First-principles data

cubic perovskite cesium calcium fluoride (Pm3̄m) | PBEsol (remark: without LO-TO splitting) | top zone-centre optical mode 367 cm⁻¹
defect chalcopyrite cadmium gallium selenide | PBEsol (remark: without LO-TO splitting) | top zone-centre optical mode 253 cm⁻¹; vs observed: highest zone-centre phonon 257 cm⁻¹ (single crystal, room-temperature Raman)
cubic HfNiGe (F4̄3m) | PET-OMat-S (machine-learned potential) (remark: without LO-TO splitting) | top zone-centre optical mode 237 cm⁻¹
orthorhombic Sc₂GaN₃ (Immm) | PBEsol (remark: without LO-TO splitting) | top zone-centre optical mode 595 cm⁻¹
trigonal MoTaC₂ (P3̄m1) | r2SCAN (remark: without LO-TO splitting) | top zone-centre optical mode 647 cm⁻¹
B2 SbIn | PBE (remark: without LO-TO splitting) | top zone-centre optical mode 76 cm⁻¹; vs observed: SbIn (zinc blende, F-43m): highest zone-centre phonon 180 cm⁻¹ (Raman spectroscopy)
cubic Laves phase NaAu₂ | r2SCAN (remark: without LO-TO splitting) | top zone-centre optical mode 204 cm⁻¹
tetragonal TiTaRu₂ (P4/mmm) | MACE-MPA-0 (machine-learned potential) (remark: without LO-TO splitting) | top zone-centre optical mode 269 cm⁻¹